Calculated properties

crystal	symmetry	method	remark	result	expt.
SrMgNi(PO4)2	P-1	Boltzmann equation in r2SCAN+U	without scattering by spins	r2SCAN+U Boltzmann-transport phonon thermal conductivity anisotropy factor (highest/lowest direction) at T = 300 K 1.35; smallest eigenvalue of the κ_lat tensor (r2SCAN+U, T = 300 K) 2.45 W/m-K; r2SCAN+U BTE lattice thermal conductivity κ_lat at 300 K, averaged over x, y and z 2.75 W/m-K	-
GdYV2O8	I-4m2, No. 119	Boltzmann equation in r2SCAN+U	without scattering by spins	r2SCAN+U Boltzmann-transport phonon thermal conductivity anisotropy factor (highest/lowest direction) at T = 300 K 1.20; smallest principal value of the lattice thermal conductivity tensor at 300 K from the Boltzmann transport equation with r²SCAN+U 7.28 W/m-K; r2SCAN+U BTE lattice thermal conductivity κ_lat at 300 K, averaged over x, y and z 7.77 W/m-K; r2SCAN+U direction-averaged lattice thermal conductivity κ_L for 20 nm grains at 300 K 3.39 W/m-K	-
delafossite CuCrO2	-	Boltzmann equation in r2SCAN+U	without scattering by spins	r2SCAN+U Boltzmann-transport phonon thermal conductivity anisotropy factor (highest/lowest direction) at T = 300 K 1.16; smallest principal value of the lattice thermal conductivity tensor at 300 K from the Boltzmann transport equation with r²SCAN+U 63.59 W/m-K; r2SCAN+U BTE lattice thermal conductivity κ_lat at 300 K, averaged over x, y and z 66.92 W/m-K; r2SCAN+U direction-averaged lattice thermal conductivity κ_L for 20 nm grains at 300 K 14.17 W/m-K	thermal conductivity 5.5 W/(m K) (polycrystal, 300 K)
NiTaO3	P-1, No. 2	Boltzmann equation in r2SCAN+U	without scattering by spins	r2SCAN+U Boltzmann-transport phonon thermal conductivity anisotropy factor (highest/lowest direction) at T = 300 K 1.42; smallest principal value of the lattice thermal conductivity tensor at 300 K from the Boltzmann transport equation with r²SCAN+U 2.77 W/m-K; r2SCAN+U BTE lattice thermal conductivity κ_lat at 300 K, averaged over x, y and z 3.40 W/m-K	-
NaCrSi2O6	C2/c	Boltzmann equation in r2SCAN+U	without scattering by spins	r2SCAN+U Boltzmann-transport phonon thermal conductivity anisotropy factor (highest/lowest direction) at T = 300 K 1.61; smallest principal value of the lattice thermal conductivity tensor at 300 K from the Boltzmann transport equation with r²SCAN+U 7.61 W/m-K; r2SCAN+U direction-averaged lattice thermal conductivity κ_L at 300 K 9.38 W/m-K	-
LaMnGaO5	Pbam, No. 55	Boltzmann equation in r2SCAN+U	without scattering by spins	r2SCAN+U Boltzmann-transport phonon thermal conductivity anisotropy factor (highest/lowest direction) at T = 300 K 1.13; smallest principal value of the lattice thermal conductivity tensor at 300 K from the Boltzmann transport equation with r²SCAN+U 11.95 W/m-K; r2SCAN+U direction-averaged lattice thermal conductivity κ_L at 300 K 12.87 W/m-K	-
Sc3MoO6	R-3, No. 148	Boltzmann equation in r2SCAN+U	without scattering by spins	r2SCAN+U Boltzmann-transport phonon thermal conductivity anisotropy factor (highest/lowest direction) at T = 300 K 1.05; smallest principal value of the lattice thermal conductivity tensor at 300 K from the Boltzmann transport equation with r²SCAN+U 12.31 W/m-K; r2SCAN+U BTE lattice thermal conductivity κ_lat at 300 K, averaged over x, y and z 12.51 W/m-K; r2SCAN+U direction-averaged lattice thermal conductivity κ_L for 20 nm grains at 300 K 4.38 W/m-K	-
inverse spinel NiGa2O4	Imma, No. 74	Boltzmann equation in r2SCAN+U	without scattering by spins	r2SCAN+U Boltzmann-transport phonon thermal conductivity anisotropy factor (highest/lowest direction) at T = 300 K 1.04; smallest principal value of the lattice thermal conductivity tensor at 300 K from the Boltzmann transport equation with r²SCAN+U 35.39 W/m-K; r2SCAN+U direction-averaged lattice thermal conductivity κ_L at 300 K 36.0 W/m-K	NiGa2O4 (alloy, Fd-3m): thermal conductivity 4 W/(m K) (film, 40 nm, 295 K, time-domain thermoreflectance)
Ni2SiO4	Fd-3m, No. 227	Boltzmann equation in r2SCAN+U	without scattering by spins	r2SCAN+U Boltzmann-transport phonon thermal conductivity anisotropy factor (highest/lowest direction) at T = 300 K 1.00; smallest principal value of the lattice thermal conductivity tensor at 300 K from the Boltzmann transport equation with r²SCAN+U 28.49 W/m-K; r2SCAN+U BTE lattice thermal conductivity κ_lat at 300 K, averaged over x, y and z 28.49 W/m-K	-
TlCrP2O7	P21/c, No. 14	Boltzmann equation in r2SCAN+U	without scattering by spins	r2SCAN+U Boltzmann-transport phonon thermal conductivity anisotropy factor (highest/lowest direction) at T = 300 K 1.31; smallest principal value of the lattice thermal conductivity tensor at 300 K from the Boltzmann transport equation with r²SCAN+U 1.23 W/m-K; r2SCAN+U direction-averaged lattice thermal conductivity κ_L at 300 K 1.41 W/m-K	-
Cu2NiTeO6	I212121, No. 24	Boltzmann equation in r2SCAN+U	without scattering by spins	r2SCAN+U Boltzmann-transport phonon thermal conductivity anisotropy factor (highest/lowest direction) at T = 300 K 1.07; smallest principal value of the lattice thermal conductivity tensor at 300 K from the Boltzmann transport equation with r²SCAN+U 1.31 W/m-K; r2SCAN+U BTE lattice thermal conductivity κ_lat at 300 K, averaged over x, y and z 1.37 W/m-K; r2SCAN+U direction-averaged lattice thermal conductivity κ_L for 20 nm grains at 300 K 1.07 W/m-K	-
Bi4MnFe3O12	P1, No. 1	Boltzmann equation in r2SCAN+U	without scattering by spins	r2SCAN+U Boltzmann-transport phonon thermal conductivity anisotropy factor (highest/lowest direction) at T = 300 K 1.31; smallest principal value of the lattice thermal conductivity tensor at 300 K from the Boltzmann transport equation with r²SCAN+U 2.29 W/m-K; r2SCAN+U direction-averaged lattice thermal conductivity κ_L at 300 K 2.70 W/m-K	-
AlCrO3	R-3, No. 148	Boltzmann equation in r2SCAN+U	without scattering by spins	r2SCAN+U Boltzmann-transport phonon thermal conductivity anisotropy factor (highest/lowest direction) at T = 300 K 1.06; smallest principal value of the lattice thermal conductivity tensor at 300 K from the Boltzmann transport equation with r²SCAN+U 31.86 W/m-K; r2SCAN+U direction-averaged lattice thermal conductivity κ_L at 300 K 32.45 W/m-K	-
LiNiMnO4	Imma	Boltzmann equation in r2SCAN+U	without scattering by spins	r2SCAN+U Boltzmann-transport phonon thermal conductivity anisotropy factor (highest/lowest direction) at T = 300 K 1.44; smallest principal value of the lattice thermal conductivity tensor at 300 K from the Boltzmann transport equation with r²SCAN+U 16.45 W/m-K; r2SCAN+U BTE lattice thermal conductivity κ_lat at 300 K, averaged over x, y and z 20.33 W/m-K; r2SCAN+U direction-averaged lattice thermal conductivity κ_L for 20 nm grains at 300 K 6.39 W/m-K	-
CdNi2O4	I41/amd, No. 141	Boltzmann equation in r2SCAN+U	without scattering by spins	r2SCAN+U Boltzmann-transport phonon thermal conductivity anisotropy factor (highest/lowest direction) at T = 300 K 1.38; smallest principal value of the lattice thermal conductivity tensor at 300 K from the Boltzmann transport equation with r²SCAN+U 6.96 W/m-K; r2SCAN+U direction-averaged lattice thermal conductivity κ_L at 300 K 8.73 W/m-K	-
O'3-NaNiO2	-	Boltzmann equation in r2SCAN+U	without scattering by spins	r2SCAN+U Boltzmann-transport phonon thermal conductivity anisotropy factor (highest/lowest direction) at T = 300 K 3.62; smallest principal value of the lattice thermal conductivity tensor at 300 K from the Boltzmann transport equation with r²SCAN+U 8.35 W/m-K; r2SCAN+U direction-averaged lattice thermal conductivity κ_L at 300 K 17.29 W/m-K	-